According to DFT-PBEsol, BaCuO2 in Cmcm has a D_calc of 5.955 g/cc, an average nearest-neighbour interatomic distance of 2.056 angstrom, a unit cell dimension a of 3.942 angstrom, a b-axis lattice constant of 16.38 angstrom, a unit cell dimension c of 4.023 angstrom and an average Ba-site bond length (7 nearest neighbors) of 2.756 angstrom.
According to DFT-PBEsol, HSbTe3 in R-3 has a D_calc of 6.708 g/cc, an average nearest-neighbour interatomic distance of 2.391 angstrom, a unit cell dimension a of 7.318 angstrom, a unit cell dimension c of 16.19 angstrom and an average Sb-site bond length (6 nearest neighbors) of 3.064 angstrom.
At the DFT (r2SCAN) level, tetragonal Ba2AsTaO6 in P4/mmm, #123 shows a D_calc of 7.365 g/cc, an average nearest-neighbour interatomic distance of 2.177 angstrom, a unit cell dimension a of 4.093 angstrom, a unit cell dimension c of 8.433 angstrom and an average As-site bond length (6 nearest neighbors) of 2.118 angstrom.
According to DFT-PBE, tetragonal SrMgCl4 in P4/mmm, #123 has a D_calc of 2.777 g/cc, an average nearest-neighbour interatomic distance of 2.862 angstrom, a unit cell dimension a of 4.719 angstrom, a unit cell dimension c of 6.812 angstrom and an average Cl-site bond length (9 nearest neighbors) of 3.127 angstrom.
According to DFT-PBE, RuVO3 in R3c (remark: not the ground state) has a D_calc of 6.589 g/cc, an average nearest-neighbour interatomic distance of 1.959 angstrom, a unit cell dimension a of 4.838 angstrom, a unit cell dimension c of 14.92 angstrom and an average Ru-site bond length (6 nearest neighbors) of 2.060 angstrom.
At the PBE+D3(BJ) level, trigonal MgF2 in P-3m1, #164 shows a D_calc of 2.835 g/cc, an average nearest-neighbour interatomic distance of 2.020 angstrom, a unit cell dimension a of 3.097 angstrom and an average F-site bond length (3 nearest neighbors) of 2.020 angstrom. In the lab, MgF2 (sellaite, P42/mnm) shows a density of 3.148 g/cm³.
At the DFT (r2SCAN) level, trigonal AlMoN2 in P-3m1, #164 shows a D_calc of 6.822 g/cc, an average nearest-neighbour interatomic distance of 2.055 angstrom, a unit cell dimension a of 2.833 angstrom, a unit cell dimension c of 5.286 angstrom and an average Al-site bond length (6 nearest neighbors) of 2.004 angstrom.
According to DFT-PBEsol, orthorhombic LuZrTaV in Pmm2, #25 has a D_calc of 10.61 g/cc, an average nearest-neighbour interatomic distance of 2.865 angstrom, a unit cell dimension a of 3.401 angstrom, a b-axis lattice constant of 4.533 angstrom, a unit cell dimension c of 5.057 angstrom and an average Lu-site bond length (14 nearest neighbors) of 3.166 angstrom.
At the DFT-PBEsol level, monoclinic ordered Sc0.5In1.5BN3 in Cm, #8 shows a D_calc of 5.892 g/cc, an average nearest-neighbour interatomic distance of 1.771 angstrom, a unit cell dimension a of 11.76 angstrom, a b-axis lattice constant of 3.186 angstrom, a unit cell dimension c of 7.828 angstrom and a β (conventional cell) of 107.9 °.
At the DFT (LDA) level, rhombohedral GaSb3As4 in R3m, #160 shows a D_calc of 5.319 g/cc, an average nearest-neighbour interatomic distance of 2.592 angstrom, a unit cell dimension a of 3.891 angstrom, a unit cell dimension c of 52.48 angstrom and an average Sb-site bond length (4 nearest neighbors) of 2.829 angstrom.
According to DFT-PBE, trigonal ordered Al0.5Ga0.5N in P3m1, #156 has a D_calc of 4.623 g/cc, an average nearest-neighbour interatomic distance of 1.922 angstrom, a unit cell dimension a of 3.172 angstrom, a unit cell dimension c of 5.143 angstrom and an average Al-site bond length (4 nearest neighbors) of 1.917 angstrom.
According to DFT-PBEsol, cubic W3Re in Pm-3n, #223 (-3% (001) biaxial strain) has a D_calc of 20.46 g/cc, an average nearest-neighbour interatomic distance of 2.523 angstrom, a shortest center-to-vertex distance in the W coordination polyhedron of 2.416 angstrom, a d_max from W to its first coordination shell of 3.074 angstrom and an ε_⊥ (normal to the (001) plane) of 2.002 %.
According to DFT (r2SCAN), monoclinic HfGeO4 in C2/m, #12 has a D_calc of 6.816 g/cc, an average nearest-neighbour interatomic distance of 1.834 angstrom, a b-axis lattice constant of 3.858 angstrom, a unit cell dimension c of 7.138 angstrom, a β (conventional cell) of 111.6 ° and a Ge-site bond distance averaged over the first neighbor shell of 1.975 angstrom.
According to DFT-PBE, L12 MnZn3 (remark: not the ground state) has a D_calc of 7.569 g/cc, an average nearest-neighbour interatomic distance of 2.690 angstrom, a unit cell dimension a of 3.805 angstrom and an average Mn-site bond length (12 nearest neighbors) of 2.690 angstrom. Experiment gives it a = 3.85 Å (L1_2, alpha, stable below 320 C).
According to DFT-PBE, ScGe in Cmcm has a D_calc of 5.048 g/cc, an average nearest-neighbour interatomic distance of 2.705 angstrom, a unit cell dimension a of 4.026 angstrom, a b-axis lattice constant of 10.14 angstrom, a unit cell dimension c of 3.790 angstrom and an average Sc-site bond length (15 nearest neighbors) of 3.252 angstrom. In experiments on it, a = 4.007, b = 10.06, c = 3.762 Å (powder, diffraction, on the paper's own axes).
According to DFT (LDA), orthorhombic Ta2O5 in Pmmn, #59 has a D_calc of 7.744 g/cc, an average nearest-neighbour interatomic distance of 1.923 angstrom, a unit cell dimension a of 3.817 angstrom, a b-axis lattice constant of 12.92 angstrom, a unit cell dimension c of 3.842 angstrom and a d_min(Ta–any atom) of 1.893 angstrom. As measured, Ta2O5 (phase not stated) has a density of 7.93 g/cm³ (298 K).
At the DFT-PBE level, cubic CuAlCr4S8 in F-43m, #216 shows a D_calc of 3.731 g/cc, an average nearest-neighbour interatomic distance of 2.320 angstrom, a unit cell dimension a of 9.960 angstrom and an average Al-site bond length (4 nearest neighbors) of 2.295 angstrom. Measurements on CuAlCr4S8 (F-43m) find a = 9.941 Å (300 K, synchrotron powder XRD).
According to DFT-PBE, trigonal MgZn2Te3 in P3m1, #156 has a D_calc of 4.774 g/cc, an average nearest-neighbour interatomic distance of 2.701 angstrom, a unit cell dimension a of 4.433 angstrom, a unit cell dimension c of 21.99 angstrom and an average Te-site bond length (4 nearest neighbors) of 2.727 angstrom.
At the DFT-PBE level, orthorhombic TaMo in Cmmm, #65 shows a D_calc of 13.61 g/cc, an average nearest-neighbour interatomic distance of 2.759 angstrom, a unit cell dimension a of 3.233 angstrom, a b-axis lattice constant of 4.673 angstrom, a unit cell dimension c of 4.473 angstrom and an average Ta-site bond length (8 nearest neighbors) of 2.800 angstrom.
At the DFT-PBE level, Na2NiO6 in R-3 shows a D_calc of 3.351 g/cc, an average nearest-neighbour interatomic distance of 1.695 angstrom, a unit cell dimension a of 6.188 angstrom, a unit cell dimension c of 8.995 angstrom and an average Ni-site bond length (6 nearest neighbors) of 1.944 angstrom.
At the DFT-PBEsol level, cubic ordered Zn0.5Cd0.5Ni2O4 in F-43m, #216 shows a D_calc of 6.254 g/cc, an average nearest-neighbour interatomic distance of 1.954 angstrom, a unit cell dimension a of 8.311 angstrom and an average Ni-site bond length (6 nearest neighbors) of 1.944 angstrom.
At the rev-vdW-DF2 level, hexagonal InB3N4 in P-6m2, #187 shows a D_calc of 3.483 g/cc, an average nearest-neighbour interatomic distance of 1.702 angstrom, a unit cell dimension a of 2.947 angstrom, a unit cell dimension c of 12.88 angstrom and an average In-site bond length (3 nearest neighbors) of 1.702 angstrom.
According to DFT-PBEsol, tetragonal Sc2O3 in P-42_1c, #114 has a D_calc of 3.231 g/cc, an average nearest-neighbour interatomic distance of 1.996 angstrom, a unit cell dimension a of 7.173 angstrom, a unit cell dimension c of 5.509 angstrom and an average Sc-site bond length (5 nearest neighbors) of 2.060 angstrom. In experiments on Sc2O3 (cubic, Ia-3), the density is 3860 kg/m³.
At the PBE+D3(BJ) level, α-PbO in P4/nmm shows a D_calc of 9.163 g/cc, an average nearest-neighbour interatomic distance of 2.342 angstrom, a unit cell dimension a of 4.037 angstrom, a unit cell dimension c of 4.965 angstrom and an average Pb-site bond length (4 nearest neighbors) of 2.342 angstrom. As measured, it has a density of 9.3 g/cm³ (litharge (tetragonal)) and a = 3.976, c = 5.025 Å (tetragonal).